DFT results

- WP₂ [#71]: MS0 V/N 14.8 Å³/atom; vs experiment: WP2 (Cmc21): volume 14.64 Å³/atom (diffraction)
- Cs₄CdHgBr₂ [#38]: BEEF-vdW V/N 56.3 Å³/atom
- Lu₂AuCuGe₂ [#156]: DFT-PBEsol V/N 18.4 Å³/atom
- HfSnS2Se2 [Cm]: r2SCAN+D3(BJ) V/N 24.6 Å³/atom